Simulation summary

Formula	Symmetry	Case	Functional	Result	experiment
LaCuAl6 intermetallic	P4/mmm, tetragonal	-	r²SCAN	density 3.95 g/cm³; energy above competing phases 10 meV/atom; cohesive energy 4.00 eV/atom; states at Fermi level 0.25 per eV per atom	-
HfZrIr2 intermetallic	Amm2, orthorhombic	-	r²SCAN	density 15.11 g/cm³; energy above competing phases 68 meV/atom; cohesive energy 7.54 eV/atom; states at Fermi level 0.57 per eV per atom	-
CaCu4In	F-43m	-	r²SCAN	density 7.31 g/cm³; energy above competing phases 20 meV/atom; states at Fermi level 0.45 per eV per atom	-
Zn2TiON2	P21	-	r²SCAN	density 5.15 g/cm³; energy above competing phases -11 meV/atom; cohesive energy 4.61 eV/atom	-
KScH2As2O8	C2/c, monoclinic	-	r2SCAN+rVV10	density 3.20 g/cm³; energy above competing phases 0 meV/atom; cohesive energy 4.71 eV/atom	-
Ac5GeTe4	I4/m, tetragonal	-	PBEsol	density 8.00 g/cm³; energy above competing phases 6 meV/atom; states at Fermi level 0.49 per eV per atom	-
GeSiSe3	P21/c, monoclinic	-	r2SCAN+D4	density 4.30 g/cm³; energy above competing phases 124 meV/atom	-
Ti4WC5 (titanium tungsten carbide)	R-3m, rhombohedral	-	r²SCAN	density 7.12 g/cm³; energy above competing phases 48 meV/atom; cohesive energy 7.27 eV/atom; states at Fermi level 0.20 per eV per atom	-
SrO	Pm-3m	-	r²SCAN	density 5.76 g/cm³; energy above competing phases 381 meV/atom; cohesive energy 4.91 eV/atom	SrO (Fm-3m): cohesive energy 5.18 eV per atom (with the zero-point motion left in, extrapolated to 0 K, from enthalpies of formation and atomisation); SrO (cubic, Fm-3m): density 5.05 g/cm³
Gd2MoO6 (gadolinium molybdenum oxide)	C2/c, monoclinic	-	r2SCAN+U	density 7.07 g/cm³; energy above competing phases -51 meV/atom	-
Li5ScO4	Pbca	-	r²SCAN	density 2.38 g/cm³; energy above competing phases 69 meV/atom; cohesive energy 4.74 eV/atom	-
FeSb4 (iron antimonide)	C2/m, monoclinic	-	r²SCAN	density 6.76 g/cm³; energy above competing phases 110 meV/atom; cohesive energy 2.86 eV/atom; states at Fermi level 0.33 per eV per atom	-
VCo7	Fm-3m	-	r²SCAN	density 8.73 g/cm³; energy above competing phases 61 meV/atom; cohesive energy 4.70 eV/atom; states at Fermi level 0.74 per eV per atom	-
Lu2HgO4	P-3m1	-	r²SCAN	density 9.73 g/cm³; energy above competing phases 8 meV/atom; cohesive energy 5.79 eV/atom	-
ZnBe2S3	Fdd2	-	r²SCAN	density 3.10 g/cm³; energy above competing phases 18 meV/atom; cohesive energy 4.10 eV/atom	-
Mn3Pd5	Cmmm	-	r²SCAN	density 9.75 g/cm³; energy above competing phases 2 meV/atom; cohesive energy 4.25 eV/atom; states at Fermi level 0.29 per eV per atom	-
BeCdSn2As4 (beryllium cadmium tin arsenide)	I-42m, tetragonal	-	r2SCAN+rVV10	density 5.53 g/cm³; energy above competing phases 10 meV/atom; cohesive energy 3.26 eV/atom	-
KTbO2 (potassium terbium oxide)	R-3m, rhombohedral	-	r2SCANh	density 5.91 g/cm³; energy above competing phases -155 meV/atom	density 5.79 g/cm³ (α-NaFeO2 type, powder, directly measured, not X-ray density)
Bi4Te2S	R-3m	-	rev-vdW-DF2	density 8.15 g/cm³; energy above competing phases 6 meV/atom; states at Fermi level 0.03 per eV per atom	density 8.3 g/cm³ (joseite B, natural mineral)
Hf3N2	P-3m1	no spin	r²SCAN	density 13.57 g/cm³; cohesive energy 7.31 eV/atom; states at Fermi level 0.506 per eV per atom	-
Dy6MoO12	R-3	-	r2SCAN+rVV10	density 8.29 g/cm³; energy above competing phases -6 meV/atom	-
MnPt12In3	Im-3m	-	r²SCAN	density 17.89 g/cm³; energy above competing phases 11 meV/atom; cohesive energy 5.36 eV/atom; states at Fermi level 0.84 per eV per atom	-
Sc5Rh15B (scandium rhodium boride)	P4/mmm, tetragonal	-	r²SCAN	density 9.66 g/cm³; energy above competing phases 43 meV/atom; cohesive energy 5.79 eV/atom; states at Fermi level 0.80 per eV per atom	-
MgIn5S8 (magnesium indium sulfide)	R-3m, rhombohedral	-	r²SCAN	density 4.38 g/cm³; energy above competing phases 33 meV/atom; cohesive energy 3.53 eV/atom; states at Fermi level 0.19 per eV per atom	-
Ba2SnS4	P21/c	-	r²SCAN	density 4.21 g/cm³; energy above competing phases -7 meV/atom; cohesive energy 4.42 eV/atom	density 4.09 g/cm³ (α, modified β-K2SO4 type)
Mg2Ti5C3 (magnesium titanium carbide)	R-3m, rhombohedral	-	r²SCAN	density 3.73 g/cm³; energy above competing phases 32 meV/atom; cohesive energy 5.61 eV/atom; states at Fermi level 0.48 per eV per atom	-
InSbSe	Pm	-	r2SCAN+rVV10	density 5.23 g/cm³; energy above competing phases 29 meV/atom; cohesive energy 3.12 eV/atom	-
Li7Cu5Mn12O32 (lithium copper manganese oxide)	P1, triclinic	-	r2SCAN+U	density 4.62 g/cm³; energy above competing phases 5 meV/atom	-
NbRhSb (niobium rhodium antimonide)	Pnma, orthorhombic	-	r²SCAN	density 9.87 g/cm³; energy above competing phases 221 meV/atom; cohesive energy 5.19 eV/atom; states at Fermi level 0.30 per eV per atom	-
tetragonal Pr2NiO4	I4/mmm, tetragonal	-	r2SCAN+U	density 7.29 g/cm³; energy above competing phases 21 meV/atom	-
CuPt2Se4 (copper platinum selenide)	P2/m, monoclinic	-	r2SCAN+rVV10	density 8.96 g/cm³; energy above competing phases 18 meV/atom; cohesive energy 4.25 eV/atom	-
BaCu2Te2 (barium copper telluride)	Pnma, orthorhombic	-	r2SCAN+rVV10	density 6.81 g/cm³; energy above competing phases 16 meV/atom; cohesive energy 3.97 eV/atom	-